First-principles data

rhombohedral germanium monoselenide, ultrathin sheet, thickness 1 layer by DFT (PBEsol) -> computed bandgap 2.25 eV; vs measured: GeSe (Pnma): band gap = 1.26 eV (nanostructure, 4 layers, diffuse reflectance)
indium(III) nitride (InN) [F-43m], (110) face, 8.8 Å slab by r2SCAN+D3(BJ) -> computed bandgap 0.63 eV; vs measured: bulk InN (zincblende, F-43m): band gap = 0.61 eV (direct)
FeSi-type RuGe by DFT (PBE) (remark: doubtful: the gap is so narrow that the bands may be crossed or inverted) -> computed bandgap 0.12 eV; vs measured: band gap = 0.15 eV (B20 cubic, ceramic, electrical resistivity)
CdSnAs2 [R-3m], (11-20) surface, 7.9 Å film by WC -> computed bandgap 0.00 eV; vs measured: bulk CdSnAs2 (chalcopyrite, I-42d): band gap = 0.26 eV (0 K)
(11-20)-oriented LiPt surface [P-6m2], 6.9 Å slab by DFT (PBEsol) -> computed bandgap 0.00 eV
tolbachite (CuCl2) [C2/m], sheet, 3 layers by PBE0 -> computed bandgap 3.16 eV
(11-20)-oriented CdZnS2 surface [R3m], 6.0 Å slab by DFT (PBEsol) -> computed bandgap 1.97 eV
rock-salt BaS [Fm-3m], (110) surface, 13.7 Å film by HSE06 hybrid DFT -> computed bandgap 2.80 eV; vs measured: bulk BaS (Fm-3m): optical gap = 3.88 eV (at an unstated temperature)